We ran GGA-PBE on cubic zinc telluride and found that its volume is 29.5 Å³/atom. As measured, it has a volume of 28.08 Å³/atom (diffraction).
We ran SevenNet-0 (machine-learned potential) on PdNiGe2 [Pmn21] (+2.4% biaxial strain in the (001) plane) and found that its volume is 15.2 Å³/atom.
We ran PET-OMAD-S (machine-learned potential) on ordered In0.5Ga0.5As0.5Sb0.5 [Pmm2] (biaxially strained by +0.75% in the (001) plane) and found that its volume is 28.6 Å³/atom.
We ran PET-OMAD-S (machine-learned potential) on La2Pt3Pd3 [P-4m2] and found that its volume is 17.7 Å³/atom.
We ran GGA-PBEsol on Ni6InAs [P4/mmm] and found that its volume is 11.8 Å³/atom.
When sodium bismuth sulfide [R-3m] (at p = 1.5 GPa) is calculated with PBE+D3, the volume is 23.3 Å³/atom.
We ran SevenNet-l3i5+D3(BJ) (machine-learned potential) on ScLaBiFeO6 [R3] (biaxially strained by +2.4% in the (0001) plane) and found that its volume is 13.2 Å³/atom.
We ran PET-OMAD-S (machine-learned potential) on Cs2YAgCl6 [Fm-3m] (biaxially strained by +1% in the (001) plane) and found that its volume is 29.8 Å³/atom.